Calculated properties

According to HSE06 hybrid DFT, inverse spinel MgIn₂O₄ in Imma, no. 74 has a calculated band gap E_g of 3.01 eV. At the HSE06 hybrid DFT level, Ag1 I4 Sb1 in P2/c, no. 13 shows a calculated band gap E_g of 2.02 eV. According to r2SCAN+rVV10, NaZr2AsTe2 in R-3m has a calculated band gap E_g of 0.00 eV. At the r2SCAN+rVV10 level, Br4 Nb1 O1 Tl1 in C2, no. 5 shows a calculated band gap E_g of 1.30 eV. At the HSE06 hybrid DFT level, As2 Ca1 Mg5 Sb2 in P-3m1, no. 164 shows a calculated band gap E_g of 1.35 eV. At the HSE06 hybrid DFT level, Cl3 Y1 in C2/m, no. 12 shows a calculated band gap E_g of 6.02 eV. According to r2SCAN meta-GGA, monoclinic CuF2 in P21/c has a calculated band gap E_g of 1.37 eV. At the HSE06 hybrid DFT level, Pb(HCO₂)(OH) in P-1, no. 2 shows a calculated band gap E_g of 4.70 eV. According to r2SCAN+D4, Hf1 S4 Se2 Ti1 in Pm, no. 6 has a calculated band gap E_g of 0.20 eV. According to r2SCAN meta-GGA, LiRh2Si2 in I4/mmm has a calculated band gap E_g of 0.00 eV. According to HSE06 hybrid DFT, I2 O5 in C2, no. 5 has a calculated band gap E_g of 4.20 eV. At the HSE06 hybrid DFT level, triclinic BiNbO₄ shows a calculated band gap E_g of 3.85 eV. As measured, it has a band gap of 3.36 eV (powder, diffuse reflectance).